At the PBE level, AgAuOF2 (space group Pnma) shows a density of 7.19 g/cm³, an energy above competing phases of 30 meV/atom and a cohesive energy of 2.90 eV/atom.

At the PBE level, the calcium boride CaB4 (space group P4/mbm) shows a bulk modulus of 144 GPa.

According to r²SCAN+U, Li2FeO3 (space group P21/c) has a calculated least direct gap of 1.12 eV.

According to derived from G0W0 with the Bethe-Salpeter equation (from r²SCAN), MgP2H4 (space group I-4m2) has a calculated mismatch between the optical gap and 4.4 eV of 0.22 eV.

At the r²SCAN level, LiCo2O4 (space group Fd-3m) shows a calculated band gap of 0.00 eV.

According to r²SCAN+rVV10, Rb2KAcCl6 (space group Fm-3m) has a density of 2.83 g/cm³ and a cohesive energy of 3.86 eV/atom.

According to r²SCAN+U, the lithium chromium vanadium fluoride LiCrVF6 (space group P42nm) has a net moment of 0.67 μB per atom.

At the r²SCAN+rVV10 level, the silver aluminum chloride AgAl2Cl7 (space group Cc) shows a net moment of 0.00 μB per atom.

At the r²SCAN level, TcClF3 (space group P-4n2) shows a net moment of 0.00 μB per atom.

According to r²SCAN, Al(OH)F2 (space group C2/c) has a density of 3.19 g/cm³, an energy above competing phases of 2 meV/atom and a cohesive energy of 5.05 eV/atom.

According to PBE, orthorhombic CsCu5S3 has an energy of formation of -0.39 eV per atom.

At the r²SCAN+U level, K2CoF6 (space group Fm-3m) shows a volume of 14.6 Å³ per atom.

At the r²SCAN level, the zinc indium tin nitride ZnIn3SnN5 (space group Cm) shows an energy of formation of -0.05 eV per atom.

According to r²SCAN, SrAgSi (space group P-6m2) has a density of 4.93 g/cm³, an energy above competing phases of 97 meV/atom, a cohesive energy of 3.46 eV/atom and a states at Fermi level of 0.58 per eV per atom.

At the r²SCAN+D3 level, Ca(OH)Cl·5H2O (space group C2) shows an energy above competing phases of 29 meV/atom.

According to HSE06, BiB2O3F3 (space group P1) has a calculated least direct gap of 6.26 eV, a density of 4.77 g/cm³ and an energy above competing phases of -2 meV/atom.

At the a learned potential, which relaxed it where DFT didn't level, the Pt-Zn-Pb compound Pt6ZnPb (space group Fm-3m) shows a volume, as a learned potential alone relaxes it of 15.55 Å³ per atom, a formation energy, as a learned potential alone relaxes it of -0.204 eV per atom and an energy above rivals, as a learned potential alone relaxes it of 39 meV per atom.

According to r²SCAN, the Ba-Ag-Bi compound BaAgBi (space group P-6m2) has a volume of 33.9 Å³ per atom. Experimentally, BaAgBi (P63/mmc) has a volume of 32.39 Å³/atom (diffraction).

According to r²SCAN, the lanthanum palladium antimonide LaPdSb2 (space group P4/nmm) has a net moment of 0.00 μB per atom.

According to HSE06, RbLi2Bi (space group Fm-3m) has a calculated least direct gap of 1.11 eV.

At the r²SCAN+rVV10 level, Ir3TeBr7 (space group R3m) shows an energy of formation of -0.35 eV per atom.

According to r²SCAN, ReNiIr (space group Ama2) has a shear modulus of 140 GPa and a Young's modulus of 370 GPa.

According to r²SCAN+rVV10, AlSiTe3 (space group P-31m) has a volume of 29.2 Å³ per atom.

At the r²SCAN+rVV10 level, the cesium rubidium niobium chloride CsRbNb2Cl6 (space group Fm-3m) shows a volume of 26.6 Å³ per atom.

According to r²SCAN+U, rock-salt CsI has a net moment of 0.00 μB per atom.

At the r²SCAN level, Ca3Rh2Be2Si4 (space group Immm) shows a volume of 17.7 Å³ per atom.

At the r²SCAN level, Ta4O7Cl5 (space group Pmmm) shows a volume of 22.5 Å³ per atom.

At the r²SCAN level, Sr2NiSbO6 (space group I4/m) shows a calculated band gap of 0.00 eV.

According to r²SCAN, the potassium iron oxide K13Fe4O17 (space group P-1) has a density of 2.80 g/cm³, an energy above competing phases of 27 meV/atom and a cohesive energy of 3.86 eV/atom.

According to r²SCAN, monoclinic TlGaS2 has an electronic permittivity by r2SCAN of 6.32. When it is measured, the electronic permittivity is 6.35 (in the basal plane, 300 K, Wemple-DiDomenico fit to the visible and near-infrared index).

At the r²SCAN level, Sr2As2O3Se2 (space group C2/c) shows a density of 4.58 g/cm³, an energy above competing phases of 49 meV/atom and a cohesive energy of 4.35 eV/atom.

According to HSE06, AgHgSI (space group P2/m) has a calculated band gap of 2.06 eV.